Computed values

According to GGA-PBE, Sr2AlBiO6 (P4/mmm) (constrained to the Sr2AlTaO6 lattice) (remark: doubtful) has a density of states within about 0.2 eV of the Fermi energy of 0.090 states/eV per atom.
According to Stillinger-Weber (force field), Cd3SSeTe (Cc) has an arithmetic mean of the Voigt and Reuss shear moduli of 28.81 GPa, an aggregate Young's modulus Y (VRH) of 72.82 GPa, a highest phonon frequency at q = 0 for the cell used in the calculation of 353.6 cm⁻¹ and an energy per atom referenced to the Cm-ordered phase with 71% unlike pairs of 0.710 meV atom⁻¹.
According to GGA-PBEsol, InAlN2 (R3m) (at 3 GPa) (remark: doubtful) has a static dielectric constant of 10.9.
According to PBE+D3(BJ), MoWS2Te2 (P-6m2) ((0001) biaxial strain, ε = +0.75%) (remark: without LO-TO splitting) has a highest Γ-point phonon frequency of 403 cm⁻¹.
According to GGA-PBEsol, ordered Ge0.5Si0.5O2 (I-4) (remark: doubtful) has a directional harmonic mean hole mass ⟨1/m_h*⟩⁻¹ of 5.033 m0.
According to PET-OMat-S (machine-learned potential), Cs6CoZnCl10 (I-42m) has a min. optical phonon freq. at Γ (imag. as negative) of 22.61 cm⁻¹.
In experiments on HfN (NaCl type, Fm-3m), the Debye temperature is 291 K (298 K, diffraction, X-ray Debye-Waller factors). According to GGA-PBEsol, HfN (P6_3mc) has a longitudinal acoustic velocity (polycrystalline average) of 4.784 km s⁻¹, a polycrystalline shear wave velocity of 1.904 km s⁻¹ and a Debye temperature from elastic wave velocities of 264.2 K.
At the PET-OMat-S (machine-learned potential) level, TiBiSc2O6 (R3) shows a C44 of 49.18 GPa, a Poisson's ratio (Voigt–Reuss–Hill average) of 0.345, a longitudinal acoustic velocity (polycrystalline average) of 5.762 km s⁻¹, a polycrystalline shear wave velocity of 2.805 km s⁻¹ and a Debye temperature from elastic wave velocities of 401.8 K.
According to GFN1-xTB (tight binding), GeSi2 (C2/m) (uniaxial strain ∥ [100]: +2.4%) (remark: without LO-TO splitting) has a highest Γ-point phonon frequency of 427 cm⁻¹.
According to GFN1-xTB (tight binding), ordered Al0.25Ga0.75N (P3m1) (uniaxial strain ∥ [11-20]: -0.75%) has an elastic strain energy of 0.325 meV atom⁻¹ and an axial stress under uniaxial loading (tensile positive) of -1.088 GPa.
According to BLYP, Si5C3 (P-43m) has a min. optical phonon freq. at Γ (imag. as negative) of 264.1 cm⁻¹.
According to HSE, CrAlO2Cl2 (Pmm2) (uniaxial strain ∥ [010]: +3%) has a largest atomic spin magnetic moment of 2.936 Bohr magnetons.
According to GGA-PBE, hcp Re (uniaxial strain ∥ [1-100]: +0.8%) has a ⟨ε_⊥⟩ of -0.231 %.
According to PET-MAD-S 1.6 (machine-learned potential), HfNb3N4 (R-3m) (P = 6 GPa) has a volume per atom of 10.8 Å³/atom.
At the WC level, a sheet of WS2 (uniaxial ε = +4.5% along the shortest lattice translation) shows an E_vac − E_CBM of 4.16 eV.
Experiment gives unstrained BaTiO3 (Pm-3m) a band gap of 3.41 eV (thermal gap from high-temperature equilibrium conductivity (above 600 C), conductivity minimum vs PO2). At the GW (G0W0@PBEsol) level, cubic perovskite BaTiO3 ((111) biaxial strain, ε = +1.2%) shows a theoretical VBM–CBM gap of 2.97 eV.
According to PET-MAD-S 1.6 (machine-learned potential), SrMgCl4 (R-3m) has an E_form of -2.33 eV per atom.
As measured, unstrained BaFBr (P4/nmm) has a volume of 25.20 Å³/atom (diffraction). At the GGA-PBEsol level, matlockite-type BaFBr (uniaxial strain ∥ [110]: +2.4%) shows a volume per atom of 24.6 Å³/atom.
According to PET-MAD-S 1.6 (machine-learned potential), La2Pd2Bi (P4/mbm) has a B_0 of 63 GPa.
According to GGA-PBE, ordered KCl0.5Br0.5 (P4/mmm) (constrained to the Tl2ClBr lattice) has an arithmetic mean of the Voigt and Reuss shear moduli of 6.05 GPa, an aggregate Young's modulus Y (VRH) of 16.01 GPa, a C11 of 40.33 GPa, a C12 of 2.27 GPa and a C13 of 2.55 GPa.
At the r²SCAN level, HfCo6Ge6 (P6/mmm) shows a density of states within about 0.4 eV of the Fermi energy of 0.569 states/eV per atom.
At the r²SCAN level, ordered Al0.2Sc0.8N (R-3m) ((0001) biaxial strain, ε = -1%) shows an elastic strain energy of 3.649 meV atom⁻¹ and an average in-plane stress (σ_xx + σ_yy)/2 (tensile > 0) of -5.531 GPa.
According to r²SCAN+rVV10, VSiC2 (P3m1) has a density of states within about 0.2 eV of the Fermi energy of 0.364 states/eV per atom.
According to LDA, Cd8Se3Te5 (Pm) has a volume per atom of 30.9 Å³/atom.
At the WC level, Ba2CeMoS6 (P4/mmm) shows a total magnetic moment per atom of 0.13 μB/atom.
At the r²SCAN level, ZrW3Si4 (Cmc2_1) shows an E_form of -0.13 eV per atom.
At the vdW-DF-cx level, VTiSi2 (Cmmm) shows an E_form of -0.46 eV per atom.
According to GGA-PBE, Mg2Mn5GeC2 (P4/mbm) has a total magnetic moment per atom of 0.85 μB/atom.
According to MACE-MPA-0 (machine-learned potential), CsSbNb2O7 (P4/mmm) (remark: without LO-TO splitting) has a highest Γ-point phonon frequency of 867 cm⁻¹.
At the MACE-MPA-0 (machine-learned potential) level, CoAgCu (P3m1) shows a volume per atom of 13.8 Å³/atom.
According to GGA-PBEsol, a sheet of PbO has a theoretical VBM–CBM gap of 2.51 eV.
At the GGA-PBE level, K2Mn2O3 (P2_1/c) ((100) biaxial strain, ε = -2.25%) shows a volume per atom of 16.2 Å³/atom.